Computed values

PBEsol gives Ti3Ni3Al2 (space group Pm) (uniaxial strain ε = +1% along [001]) a mean atomic volume of 13 Å^3/atom.

PET-OMat-S (machine-learned potential) gives Pb4SSeTe2 (space group C2/m) (uniaxial strain ε = +0.75% along [100]) a mean atomic volume of 32 Å^3/atom.

PET-OMAD-S (machine-learned potential) gives HfWC2 (space group Imma) a mean atomic volume of 11 Å^3/atom.

PBE+D3(BJ) predicts that anti-K2NiF4-type Ca4Bi2O has a mean atomic volume of 26 Å^3/atom.

PBE+U predicts that Sr3MnO5 (space group I4/mcm) has a mean atomic volume of 15 Å^3/atom.

MACE-MPA-0 (machine-learned potential) gives LiAlH4 (space group P-43m) a mean atomic volume of 11 Å^3/atom. Measurements on LiAlH4 (P21/c) find a volume of 11.47 Å³/atom (diffraction).

PBE gives Cu6GaBi (space group P-6m2) (biaxial ε∥ = +0.5%, (0001) plane) a mean atomic volume of 15 Å^3/atom.

PBEsol predicts that VSnO4 (space group Cmmm) has a mean atomic volume of 11 Å^3/atom.